Calculated properties

r²SCAN gives MoN2Br2 in C2/m an average volume per atom of 23 A^3/atom.
r²SCAN gives CrO in P4_2/mmc a formation energy from the elements of -1.9 eV per atom.
PBE gives BiVO4 in Cmcm a crystal density of 7.02 g/cm³, an energy relative to competing phases of 187 meV per atom and an E_coh per atom of 5.19 eV per atom. Experimentally, BiVO4 (pucherite, Pbcn) has a density of 6.57 g/cm³.
r²SCAN+rVV10 predicts that BaMnBiH in R-3m has a magnetization M of 0.0 Bohr magnetons per atom.
PBE predicts that KBiMn2O6 in Ima2 has a formation energy from the elements of -1.4 eV per atom.
r²SCAN gives Ti2N2S in P6_3/mmc an average volume per atom of 12 A^3/atom.
r²SCAN gives hcp FeH a crystal density of 6.93 g/cm³, an energy relative to competing phases of 73 meV per atom, an E_coh per atom of 3.43 eV per atom and a Fermi-level density of states of 0.39 per eV per atom.
r²SCAN predicts that ScNi4Si in Cmmm has a shear modulus of elasticity of 86 GPa and a Young's modulus (Y) of 223 GPa.
HSE06 gives CaGaAlSe4 in I-4 an average volume per atom of 27 A^3/atom.
HSE06 gives PbF2 in P21/m an average volume per atom of 18 A^3/atom. When PbF2 (Fm-3m) is measured, the volume is 17.38 Å³/atom (diffraction).
r²SCAN+U, with Eu²⁺ and U = 5 eV gives EuBe3Al2O7 in Cm a r2SCAN+U energy of the lowest unoccupied 4f state of 12.6 eV and a r2SCAN+U energy of the highest occupied 4f state of 2.1 eV.
r²SCAN+rVV10 gives KNi2Ge2 in I4/mmm (no spin) a calculated bandgap of 0.0 eV.
r²SCAN predicts that BaC4 in Cmcm has a magnetization M of 0.0 Bohr magnetons per atom.
r²SCAN predicts that NaBaFeF5 in I4/mmm has a formation energy from the elements of -3.1 eV per atom.
PBEsol gives NaMn2CrO6 in C2/c (remark: the magnetic order is undecided) a magnetization M of 0.0 Bohr magnetons per atom.
PBE gives Sc3CrN4 in Pm-3m a crystal density of 4.66 g/cm³, an energy relative to competing phases of 62 meV per atom and an E_coh per atom of 6.19 eV per atom.